Computed values

ordered Sn₀.₁₈₇₅Ge₀.₁₈₇₅Si₀.₆₂₅ (space group Cm), neutral native tin interstitial, 32-atom supercell, referenced to the pure elements by r²SCAN+rVV10 => formation energy 3.4 eV
Hf2MnCo3 (space group R-3m), neutral Co vacancy, 24-atom cell by DFT-HSE06 => density of states within about 0.4 eV of the Fermi level 0.448 states/eV per atom, spin polarisation near the Fermi level -5.38 %, net spin moment of the cell 22.2 μB, largest spin moment on one atom 3.372 μB
HfGe₃Si₂N₈ (space group C2/m), neutral antisite germanium on the silicon sublattice, 28-atom supercell, referenced to the pure elements by DFT-PBEsol => formation energy 2.4 eV
NpPd₂Ge₂(100) surface (space group I4/mmm), 8.2 Å thick film by DFT (LDA) (remark: doubtful) => density of states within about 0.2 eV of the Fermi level 2.480 states/eV per atom
K4AuBr2Cl (space group P2/m) by DFT-PBEsol => mean electron effective mass 0.67 m_e
Tl₂Pd₃Se₄ (space group Fmmm) by HSEsol => calculated smallest direct gap 0.938 eV
HfZrTi2As2 (space group I4mm), neutral Hf vacancy, 30-atom cell, from the pure elements by r²SCAN+SOC (remark: doubtful: it includes the strain energy of another functional's geometry) => formation energy 2.8 eV
Ag₂In₂GeO₆(010) surface (space group C2/m), 9.5 Å thick film by DFT (LDA) => electron affinity 4.7 eV
ordered ZnS₀.₆Se₀.₄(100) surface (space group Imm2), 3.9 Å thick film by DFT-PBEsol => ionization energy 6.0 eV
BaSn₂Ge₂ (space group I4/mmm), strontium substituting for barium, 1 in every 5 substituted by DFT-PBEsol => substitution energy 0.5 eV
Be₂Hf(112̄0) surface (space group P6/mmm), 3.8 Å thick film by SCAN+rVV10 => calculated band gap 0.0 eV
Cu3AgAl4O8 (space group R-3m) by r²SCAN+D4 => static dielectric constant 9
Ru₅Ir₄ (space group I4/mmm) by DFT-HSE06 => density of states within about 0.2 eV of the Fermi level 0.738 states/eV per atom
Hf₆AlN(112̄0) surface (space group R3̄), 12.4 Å thick film by mBEEF (remark: doubtful: it includes the strain energy of another functional's geometry) => surface energy 2.0 J/m2
KCrO₂ (potassium chromite) (space group C2/m) by DFT-HSE06 => calculated widest gap near the Fermi level 4.765 eV, calculated gap between filled and empty levels 4.765 eV, largest spin moment on one atom 2.873 μB
HfZrRuCo (space group F4̄3m) by DFT-r2SCAN => formation energy -0.6 eV/atom
α-magnesium sesquicarbide(100) surface, 10.5 Å thick film by DFT-HSE06 => surface energy 1.4 J/m2
Sc₃AgRh₂Ge₃ (space group Amm2) by optB86b-vdW (remark: doubtful: it includes the strain energy of another functional's geometry) => energy of mixing from ScRhGe and ScAgGe in the P-62m structure 27.57 meV/atom
SrPtAl₆ (space group P4/mmm), neutral native strontium interstitial, 32-atom simulation cell by DFT-HSE06 => density of states within about 0.4 eV of the Fermi level 0.237 states/eV per atom
BiTeCl (bismuth tellurochloride) (space group P6₃mc), 2D sheet, 3 monolayers by rev-vdW-DF2 (remark: doubtful: the gap is so narrow that the bands may be inverted) => hole mass (harmonic mean over directions) 1.549 m_e
Ca₂Ir₄ZnGe₃ (space group C222), silicon substituting for germanium (5-fold site), 1 in every 9 substituted by BEEF-vdW (remark: doubtful: it includes the strain energy of another functional's geometry) => substitution energy -0.8 eV
YSc4N5 (space group I4/m), (100) surface, 14.4 Å film by MS2 => ionization energy 3.5 eV
K2Ca2SbBi (space group P4mm) by PBEsol+D3(BJ) => calculated widest gap near the Fermi level 1.149 eV, calculated gap between filled and empty levels 1.149 eV
HfTiN (space group C2/m), neutral native hafnium interstitial, 36-atom simulation cell by DFT-r2SCAN => density of states within about 0.4 eV of the Fermi level 0.594 states/eV per atom
Cd₂ZnSe₃(101̄0) surface (space group P31m), 6.3 Å thick film by GW (G0W0@r²SCAN) => calculated band gap 3.8 eV; vs experiment: bulk Cd2ZnSe3 (alloy, P63mc): band gap 1.99 eV (295 K, photoluminescence)
ErZn2 (space group Imma) by PBEsol+U => density of states within about 0.2 eV of the Fermi level 0.894 states/eV per atom, spin polarisation near the Fermi level -32.71 %, largest spin moment on one atom 3.020 μB
GeGa₄Se₇ (space group Pc), neutral gallium-site vacancy (site 1 of 4), 48-atom supercell, referenced to the pure elements by DFT-PBEsol (remark: doubtful) => formation energy 2.9 eV
Fe₃PtNi₂ (space group P4/mmm) by DFT-r2SCAN => volume 12 Å³/atom
V₈Al₄CN₃ (space group P3̄m1) by DFT-PBEsol => bulk modulus 191 GPa
antifluorite lithium oxide, germanium substituting for oxygen, 1 in every 16 substituted by HLE16 => net spin moment of the cell 2 μB, largest spin moment on one atom 0.787 μB
filled skutterudite SrRu₄Sb₁₂, germanium substituting for antimony, 1 in every 24 substituted by SCAN+rVV10 => density of states within about 0.4 eV of the Fermi level 0.518 states/eV per atom
Ba₂Cu₃BiO₆ (space group P4/mmm) by TM => density of states within about 0.4 eV of the Fermi level 0.430 states/eV per atom